Task: estimate the N12 result for monoclinic NiAu2Sn4 (0 0 1) [C2/m, #12] (17.3 Å film) (remark: doubtful: it includes the strain energy of another functional's geometry).
Answer: surface energy 0.8 J/m^2

Q: What does r2SCAN give for tetragonal Y4CSn2 (1 0 0) [I4/mmm, #139] (11.8 Å film)?
A: The work function is 3.3 eV.

Q: What does BEEF-vdW give for the (100) surface of BaNiSnGe2 [I4mm] (4.6 Å film) (remark: doubtful: it includes the strain energy of another functional's geometry)?
A: The surface energy is 0.6 J/m^2.

Q: What does PET-MAD-S 1.6 (machine-learned potential) give for ZnIn2SnSb4 [I-42m]?
A: The wavenumber of the lowest-lying optical phonon at the Brillouin zone centre (negative if imaginary) is 48.96 cm⁻¹.

Q: What does LDA give for rhombohedral Cu6Zn (11-20) [R-3, #148] (10.1 Å film) (remark: doubtful: it includes the strain energy of another functional's geometry)?
A: The surface energy is 2.0 J/m^2.

Task: estimate the rVV10 result for an isolated sheet of monoclinic ordered GaTe0.5Se0.5 [C2/m, #12] (2 layers).
Answer: CBM depth below vacuum 4.5 eV

Q: What does r2SCAN give for hexagonal Nb2CrFe3 [P6_3/mmc, #194] (remark: doubtful)?
A: The polycrystalline shear wave velocity is 3.282 km/s and the Debye characteristic temperature from elastic data is 453.3 K.

Task: estimate the r2SCAN result for orthorhombic CuC2N3 [Cmcm, #63].
Answer: theoretical maximum gap around the Fermi energy 2.353 eV and theoretical highest occupied to lowest unoccupied eigenvalue gap 2.353 eV

Task: estimate the HSE06 result for neutral Be on the As site (Be(As)) in orthorhombic BeGePAs [I2_12_12_1, #24] (64-atom cell, from the pure elements) (remark: doubtful: it includes the strain energy of another functional's geometry).
Answer: E_f 3.2 eV

Task: estimate the PET-OMat-S (machine-learned potential) result for a substitutional Lu impurity at the La site (Lu(La)) in rhombohedral LaCuO3 [R-3c, #167] (1 in 8).
Answer: substitution energy 0.2 eV

Task: estimate the r2SCAN result for the (100) surface of YPd2Si [Pnma] (3.6 Å film).
Answer: near-Fermi-level density of states (DOS, window half-width ≈ 0.2 eV) 0.659 states/eV per atom

Q: What does revTPSS give for a substitutional Nb impurity at the Mo site (Nb(Mo)) in α-MoB2 [P6/mmm, #191] (25% Nb)?
A: The near-Fermi-level density of states (DOS, window half-width ≈ 0.4 eV) is 0.446 states/eV per atom.

Q: What does PET-OMat-S (machine-learned potential) give for rock-salt YBi [Fm-3m]?
A: The Voigt–Reuss–Hill shear modulus is 26.07 GPa, the Hill-averaged Young's modulus is 66.88 GPa, the C11 is 118.9 GPa, the C12 is 17.43 GPa, the C44 is 16.12 GPa and the ν_VRH is 0.283.

Task: estimate the vdW-DF3-opt1 result for a substitutional Cu impurity at the Pt site (Cu(Pt)) in orthorhombic Y4PtAl3 [Pmm2, #25] (1 in 4).
Answer: substitution energy 2.1 eV

Q: What does r2SCAN+D3(BJ) give for a neutral missing S atom (v(S)) (site 2 of 3) in monoclinic TiPtS3Se [Cm, #8] (36-atom cell)?
A: The mean radial shift ⟨Δr⟩ of the defect's first neighbours (negative if inward) is 0.138 Å and the displacement d_max of the most displaced host atom is 0.344 Å.

Q: What does HISS give for rhombohedral YSc2Pd4Zn [R-3m, #166]?
A: The theoretical band gap is 0.0 eV.

Q: What does r2SCAN+D3(BJ)-ATM give for Hg substituting for Al (site 2 of 3) in In4Al3P3As4 [Cm] (1 in 9) (remark: doubtful: it includes the strain energy of another functional's geometry)?
A: The substitution energy is 2.1 eV.

Q: What does PBEsol give for tetragonal BaScSn (1 0 0) [P4/nmm, #129] (5.0 Å film)?
A: The surface energy is 0.8 J/m^2.

Q: What does PBEsol+SOC give for tetragonal Heusler FeRh2Sn (1 0 0) (4.1 Å film)?
A: The magnetic moment is 1.0 Bohr magnetons per atom.

Q: What does r2SCAN give for tetragonal Rb2ZrCl6 [I4/m, #87]?
A: The Voigt–Reuss–Hill shear modulus is 6.48 GPa, the Hill-averaged Young's modulus is 16.62 GPa, the C11 is 24.44 GPa, the C12 is 6.35 GPa, the C13 is 9.39 GPa and the C33 is 16.50 GPa.

Task: estimate the SOGGA result for a substitutional Mn impurity at the Sn site (Mn(Sn)) in L12 Pd3Sn (1 in 8) (remark: doubtful).
Answer: net magnetic moment of the simulation cell (spin only) 5.077 Bohr magnetons

Q: What does HSEsol give for triclinic AgIn6Au5Sn3 [P1, #1]?
A: The near-Fermi-level density of states (DOS, window half-width ≈ 0.4 eV) is 0.289 states/eV per atom.

Task: estimate the r2SCAN result for orthorhombic CaRhFeAs2 [F222, #22].
Answer: near-Fermi-level density of states (DOS, window half-width ≈ 0.4 eV) 0.476 states/eV per atom

Task: estimate the HSE06 result for a neutral H interstitial defect (H(i)) in tetragonal Sc4O5 [I4/m, #87] (36-atom cell).
Answer: near-Fermi-level density of states (DOS, window half-width ≈ 0.4 eV) 0.233 states/eV per atom

Task: estimate the HSE06 result for a substitutional S impurity at the Te site (S(Te)) in tetragonal Rb4HfTe4 [I-42m, #121] (1 in 16).
Answer: lattice parameter a 7.508 Å, unit-cell edge length c 14.70 Å, average distance from the dopant atom to the nearest neighboring atom 2.346 Å and change in average atomic volume -1.463 %

Task: estimate the SevenNet-0 (machine-learned potential) result for hexagonal V4AuC2S [P-6m2, #187].
Answer: formation energy -0.6 eV per atom

Q: What does PBEsol give for orthorhombic Au5Cu (0 1 0) [Amm2, #38] (4.3 Å film)?
A: The surface energy is 1.3 J/m^2.

Task: estimate the LDA result for a neutral Al-on-Pt antisite in PtCu2Al [P4/mmm] (32-atom cell, from the pure elements) (remark: doubtful: it includes the strain energy of another functional's geometry).
Answer: E_f 1.5 eV

Q: What does HSE06 give for tetragonal CsO4Br [I4_1/amd, #141]?
A: The lattice parameter a is 5.832 Å, the unit-cell edge length c is 15.00 Å, the crystal density is 3.605 g/cm³, the ⟨d_NN⟩ is 1.883 Å and the minimum interatomic distance is 1.609 Å.
In the lab, it shows a = 5.751, c = 14.821 Å (diffraction).

Q: What does rSCAN give for a substitutional Be impurity at the Ni site (Be(Ni)) (14-fold site) in rhombohedral Ti3Ni4 [R-3, #148] (1 in 16) (remark: doubtful: it includes the strain energy of another functional's geometry)?
A: The substitution energy is 0.4 eV.

Q: What does HSEsol give for cubic YPtPdIn (1 1 0) [F-43m, #216] (4.7 Å film) (remark: doubtful: it includes the strain energy of another functional's geometry)?
A: The surface energy is 1.1 J/m^2.

Q: What does SG4 give for orthorhombic Hf2Ti2MoIr3 [F222, #22]?
A: The near-Fermi-level density of states (DOS, window half-width ≈ 0.4 eV) is 0.552 states/eV per atom.